Calculated properties

Within PBE, ScMg2PO2 (I4/mmm) (under 8 GPa) is found to have a density of states within about 0.2 eV of the Fermi level of 0.018 states/eV per atom. Within r²SCAN+rVV10, In2Sb2SeTe5 (Cm) (remark: doubtful) is found to have a density of states within about 0.2 eV of the Fermi level of 0.201 states/eV per atom. WCuBa2O6 (I4/mmm) was studied in r²SCAN, where its density of states within about 0.2 eV of the Fermi level equals 0.244 states/eV per atom. Within PBE, Cd2Ni3Fe3C2 (P4mm) is found to have a density of states within about 0.2 eV of the Fermi level of 0.936 states/eV per atom, a spin polarisation near the Fermi level of -6.46 % and a largest spin moment on one atom of 1.942 μB. ordered W0.5Mo0.5 (Ama2) (+2.4% strain along [010], no Poisson relaxation) was studied in r²SCAN, where its density of states within about 0.2 eV of the Fermi level equals 0.388 states/eV per atom, its energy relative to the unstrained cell equals 11.97 meV/atom and its uniaxial stress, positive in tension equals 9.958 GPa. Within r²SCAN, NiCoFeSi6 (Imm2) is found to have a density of states within about 0.2 eV of the Fermi level of 0.371 states/eV per atom. Within r²SCAN, Au3PtTh2 (P-6m2) is found to have a density of states within about 0.2 eV of the Fermi level of 0.694 states/eV per atom. Within PBE, HfTi2NbN4 (Pmm2) (at 6 GPa) is found to have a density of states within about 0.2 eV of the Fermi level of 0.392 states/eV per atom. Ru3Ta (Pm-3m) (+1% axial strain in the [110] direction) was studied in r²SCAN, where its density of states within about 0.2 eV of the Fermi level equals 1.066 states/eV per atom and its mean Fermi velocity equals 5.010 10⁵ m/s. Within PW91, SnTe (Cmcm) (remark: doubtful) is found to have a density of states within about 0.2 eV of the Fermi level of 0.030 states/eV per atom. An isolated sheet of niobium disulphide (NbS2) was studied in PBEsol, where its density of states within about 0.2 eV of the Fermi level equals 0.593 states/eV per atom. H-phase AlTi2C (under 3 GPa) was studied in LDA, where its density of states within about 0.2 eV of the Fermi level equals 0.334 states/eV per atom. GaMn3 (Pm) (+0.75% equibiaxial strain in (001)) was studied in PBEsol, where its density of states within about 0.2 eV of the Fermi level equals 0.978 states/eV per atom, its largest spin moment on one atom equals 2.366 μB, its energy relative to the unstrained cell equals 1.060 meV/atom and its mean in-plane stress, positive in tension equals 2.524 GPa. Experimentally, unstrained GaMn3 (I4/mmm) has an ordered moment of 3 μB (powder, for Mn, neutron diffraction). Zr2N (P4_2/mnm) (+1.2% axial strain in the [001] direction) was studied in optB88-vdW, where its density of states within about 0.2 eV of the Fermi level equals 0.535 states/eV per atom. Within r²SCAN, ThCr2Si2-type Ru2BaAs2 is found to have a density of states within about 0.2 eV of the Fermi level of 0.342 states/eV per atom. Within PBEsol, NiFe2Mn (C2/m) (remark: doubtful) is found to have a density of states within about 0.2 eV of the Fermi level of 1.519 states/eV per atom, a mean Fermi velocity of 2.360 10⁵ m/s, a spin polarisation near the Fermi level of -11.83 % and a largest spin moment on one atom of 1.461 μB. Within LDA, Ge2In2Te5 (P-3m1) (remark: doubtful) is found to have a density of states within about 0.2 eV of the Fermi level of 0.218 states/eV per atom. Within PBE, Ga2Al2N3As (P3m1) (+2% uniaxial strain along [11-20], other dimensions held) is found to have a density of states within about 0.2 eV of the Fermi level of 0.133 states/eV per atom, an energy relative to the unstrained cell of 3.726 meV/atom and a uniaxial stress, positive in tension of 4.259 GPa. Co3Ti3GeSi2 (P-62m) (under 6 GPa) was studied in LDA, where its density of states within about 0.2 eV of the Fermi level equals 0.717 states/eV per atom. Within PBEsol, WC-type niobium mononitride (P-6m2) (+3.6% shear deformation between [1-100] and [11-20]) is found to have a density of states within about 0.2 eV of the Fermi level of 0.112 states/eV per atom, an energy relative to the unstrained cell of 8.242 meV/atom and a shear stress of 6.933 GPa. Ga2AgLiSi2 (P-3m1) (under 6 GPa) was studied in PBE+SOC, where its density of states within about 0.2 eV of the Fermi level equals 0.229 states/eV per atom. Within r²SCAN, ferrous sulfide (FeS) (P6_3mc) (remark: doubtful) is found to have a density of states within about 0.2 eV of the Fermi level of 0.953 states/eV per atom and a mean Fermi velocity of 2.977 10⁵ m/s. Within vdW-DF, In2PtLi (Fm-3m) is found to have a density of states within about 0.2 eV of the Fermi level of 0.259 states/eV per atom, a mean Fermi velocity of 10.68 10⁵ m/s, a shear modulus (Hill average) of 20.75 GPa, a Young's modulus (Hill average) of 56.39 GPa, an elastic constant C11 of 77.55 GPa and an elastic constant C12 of 61.10 GPa. Within LDA, Ti5C2N3 (R-3m) (-2% equibiaxial strain in (0001)) is found to have a density of states within about 0.2 eV of the Fermi level of 0.303 states/eV per atom, an energy relative to the unstrained cell of 15.77 meV/atom and a mean in-plane stress, positive in tension of -13.99 GPa. NiPdPt2Si4 (Pm) (under 16 GPa) was studied in PBE, where its density of states within about 0.2 eV of the Fermi level equals 0.255 states/eV per atom. Within PW91, Sn2Fe3Mo3 (R-3m) is found to have a density of states within about 0.2 eV of the Fermi level of 0.778 states/eV per atom, a spin polarisation near the Fermi level of 20.81 % and a largest spin moment on one atom of 2.253 μB. RuWTa2 (P4/mmm) (-1.5% axial strain in the [110] direction) was studied in LDA, where its density of states within about 0.2 eV of the Fermi level equals 0.440 states/eV per atom. Within PBE+D3(BJ), SnTaS2Se2 (P3m1) is found to have a density of states within about 0.2 eV of the Fermi level of 0.483 states/eV per atom. Within LDA, CoFe2 (R32) is found to have a density of states within about 0.2 eV of the Fermi level of 1.400 states/eV per atom. Within revTPSS, ordered ZnTe0.75Se0.25 (Pm-3m) is found to have a density of states within about 0.2 eV of the Fermi level of 0.438 states/eV per atom. Within PBE, Nb4Hf2C3 (C2/m) is found to have a density of states within about 0.2 eV of the Fermi level of 0.630 states/eV per atom. MoTa2NbC4 (Cmm2) was studied in PBE, where its density of states within about 0.2 eV of the Fermi level equals 0.710 states/eV per atom.